Computed values

r²SCAN+rVV10 predicts that NaSbF4 (P21/c) has a volume of 14.7 Å³/atom. As measured, it has a volume of 15.89 Å³/atom (diffraction).
r²SCAN+rVV10 predicts that Pb3Sb2Te2S4 (R-3m) has a volume of 27.9 Å³/atom.
r²SCAN+U+rVV10 gives Mg4NiO6H2 (P-3) a volume of 8.7 Å³/atom.
r²SCAN+U+rVV10 gives Cu5V2O10 (P-1) a volume of 11.8 Å³/atom. In the lab, Cu5V2O10 (P21/c) shows a volume of 11.50 Å³/atom (diffraction).
r²SCAN predicts that Al16Co8B (F-43m) (spin-unpolarized) has a volume of 12.9 Å³/atom.
r²SCAN+U gives VBa3O6 (Cmc21) a volume of 19.8 Å³/atom.
r²SCAN gives Ir3MoTi4 (I4/mmm) a volume of 14.9 Å³/atom.
r²SCAN gives Sr4LiB3N6 (Im-3m) a volume of 14.7 Å³/atom. Measurements on it find a volume of 14.80 Å³/atom (diffraction).
r²SCAN gives Ga2Ce5Ge (I4/mcm) a volume of 26.9 Å³/atom.
r²SCAN+rVV10 predicts that cubic perovskite CsHgF3 (Pm-3m) has a volume of 18.9 Å³/atom. Experimentally, it has a volume of 19.09 Å³/atom (diffraction).
r²SCAN+rVV10 gives NiC2O4 (P21/c) a volume of 9.5 Å³/atom.
r²SCAN predicts that Ti11OsB24 (R-3m) has a volume of 8.5 Å³/atom.
r²SCAN predicts that Na3PO4 (Pmn21) has a volume of 13.5 Å³/atom.
DFT-LDA predicts that BiGdSr (I4/mmm) has a volume of 32.1 Å³/atom.
r²SCAN+rVV10 predicts that MnSrSbF (P4/nmm) has a volume of 21.7 Å³/atom.
r²SCAN predicts that CuZr4N2 (Cmcm) has a volume of 15.3 Å³/atom.